| formula | space group | case | method | remark | result | measured |
|---|---|---|---|---|---|---|
| Cl6K2NaSb | R3, no. 146 | neutral vacant K site (site 1 of 2), 30-atom cell | RS-DDH | - | computed widest gap near the Fermi level 2.845 eV; computed gap between filled and empty levels 2.132 eV; net spin moment of the cell 1 μB; largest spin moment on one atom 0.216 μB | - |
| CdGe2Mn3 | P6/mmm, no. 191 | - | DFT-r2SCAN | - | bulk modulus 72 GPa | - |
| LuTaO4 (lutetium tantalate) | P2_1/c, no. 14 | neutral vacant Lu site, 48-atom cell | DFT-PBEsol | - | net spin moment of the cell 3 μB; largest spin moment on one atom 0.515 μB | - |
| ZnV2O6 (zinc metavanadate) | C2, no. 5 | Te at the vanadium position, 1 in 8 | PBEsol0 | - | computed widest gap near the Fermi level 2.284 eV; computed gap between filled and empty levels 1.663 eV; net spin moment of the cell 1 μB; largest spin moment on one atom 0.192 μB | undoped ZnV2O6 (C2/m): band gap = 2.09 eV (powder, diffuse reflectance) |
| Zr5Sn3Si | P63/mcm | In substituting for Sn, 1 in 12 | PET-MAD-S 1.6 (machine-learned potential) | - | substitution energy 0.66 eV | - |
| Ni2Si (dinickel silicide) | I4/mmm, no. 139 | - | mBEEF | - | volume 12.0 Å³/atom | Ni2Si (P63/mmc): volume = 10.51 Å³/atom (diffraction) |
| Mo3S4Se4V | Imm2, no. 44 | Fe at the Mo position (next to 4 S and 2 Se), 1 in 6 | DFT-r2SCAN | - | density of states within about 0.4 eV of the Fermi level 0.125 states/eV per atom | - |
| HfNb2IrO8 | Cmmm | - | HSEsol | - | computed band gap 0.00 eV | - |
| Ir3Cu2 | R-3m | Mn substituting for Ir (next to 6 Cu and 6 Ir), 1 in 21 | BEEF-vdW | - | density of states within about 0.4 eV of the Fermi level 0.853 states/eV per atom; spin polarisation near the Fermi level -0.66 %; net spin moment of the cell 4.558 μB; largest spin moment on one atom 3.392 μB | - |
| ScRh2PtB | P4/mmm | neutral Rh-on-Pt antisite, 30-atom cell, from the pure elements | DFT-HSE06 | doubtful: it includes the strain energy of another functional's geometry | formation energy 0.11 eV | - |
| Fe3La2 | P-3m1, no. 164 | Mo at the Fe position (6-fold site), 1 in 18 | DFT-r2SCAN | doubtful | density of states within about 0.4 eV of the Fermi level 0.980 states/eV per atom; spin polarisation near the Fermi level -22.56 %; net spin moment of the cell 34.2 μB; largest spin moment on one atom 2.616 μB | - |
| (110)-oriented CaLa2Mg surface | P4mm, no. 99 | 5.2 Å film | DFT (LDA) | - | work function 2.88 eV | - |
| Ba2In2O5 (barium indate) | C2/m, no. 12 | (001)-oriented surface, 17.8 Å film | HISS | - | computed smallest direct gap 3.300 eV | Ba2In2O5 (Ima2): optical gap = 2.94 eV (at an unstated temperature, by diffuse reflectance spectroscopy, on a polycrystal) |
| La2NaS4Tl | P2/m, no. 10 | - | PET-OMat-S (machine-learned potential) | - | formation energy -1.69 eV/atom | - |
| CrMn2TiZr2 | Cmcm, no. 63 | - | PET-OMat-S (machine-learned potential) | - | elastic Debye temperature 300.9 K | - |
| (10-10)-oriented Ba2F6Mg surface | P-3m1, no. 164 | 19.9 Å film | HSE12+SOC | - | electron affinity 0.46 eV | - |
| As3Ga5NP | Cm, no. 8 | - | SG4 | - | computed band gap 0.00 eV | - |
| α-silver aluminate | - | - | DFT-HSE06 | - | lattice constant a 2.888 Å; lattice constant c 18.33 Å | a = 2.887, c = 18.316 Å (3-layer polytype, powder XRD) |
| ZnW8N9 | R3m | far pair | DFT-HSE06 | doubtful: the average over energy may be far from the value at the Fermi level itself, and can even change the other way | density of states within about 0.4 eV of the Fermi level 0.353 states/eV per atom | - |
| AlCuSTe | I2_12_12_1, no. 24 | - | DFT-r2SCAN | - | lattice constant a 5.679 Å; lattice constant b 5.695 Å; lattice constant c 11.18 Å | - |
| (101)-oriented Ir4RuY5 surface | P4/mmm, no. 123 | 13.3 Å film | DFT-HSE06 | doubtful | density of states within about 0.2 eV of the Fermi level 0.380 states/eV per atom | - |
| Co4Ge3Nb4Si | P-43m, no. 215 | - | DFT-HSE06 | - | shear modulus (Hill average) 117.7 GPa; Young's modulus (Hill average) 297.4 GPa; energy of mixing from NbCoGe and NbCoSi in the F-43m structure 0.766 meV/atom; Poisson's ratio (Hill average) 0.264; longitudinal speed of sound in a polycrystal 6.771 km/s; transverse speed of sound in a polycrystal 3.836 km/s | - |
| CoGe4Pd | R-3m, no. 166 | Ru at the Co position, 1 in 4 | r2SCAN+rVV10 | - | density of states within about 0.4 eV of the Fermi level 0.336 states/eV per atom | - |
| (10-10)-oriented BaSr surface | P-3m1, no. 164 | 14.7 Å film | DFT (LDA) | - | density of states within about 0.2 eV of the Fermi level 1.821 states/eV per atom | - |
| Hf6Sb2As | P-62m | - | DFT-r2SCAN | - | volume 20.9 Å³/atom | - |
| Se3Te4Y8Zn | R-3m, no. 166 | neutral Zn-on-Y antisite (next to 2 Se, 3 Te and 1 Zn), 32-atom cell, from the pure elements | optB88-vdW | doubtful: it includes the strain energy of another functional's geometry | formation energy 1.96 eV | - |
| Hf4Cu11Ni | Cm | - | DFT-r2SCAN | - | density 11.08 g/cm³; mean distance to the nearest neighbour 2.536 Å; lattice constant a 9.081 Å; lattice constant b 8.780 Å; lattice constant c 7.133 Å; β of the conventional cell 129.1 ° | - |
| Mn3N2 (manganese(II) nitride) | I4/mmm, no. 139 | Ca at the Mn position (5-fold site), 1 in 24 | DFT-PBEsol | - | substitution energy 0.09 eV | - |
| (11-20)-oriented In6Ni3Pd surface | P3m1, no. 156 | 6.6 Å film | DFT-HSE06 | doubtful | density of states within about 0.2 eV of the Fermi level 0.355 states/eV per atom | - |
| TiSn3S4Te4 | Cm | neutral S vacancy (site 3 of 3), 24-atom cell, from the pure elements | PET-OMat-S (machine-learned potential) | doubtful: the cell, or its vacuum, may be too small for this result | formation energy 0.18 eV | - |
| InN3Sc4 | P6_3/mmc, no. 194 | neutral vacant N site (site 2 of 2), 48-atom cell, from the pure elements | SevenNet-0 (machine-learned potential) | - | formation energy 4.12 eV | - |
| BaAgSn | P4/nmm | - | r2SCAN+SOC | - | formation energy -0.51 eV/atom | - |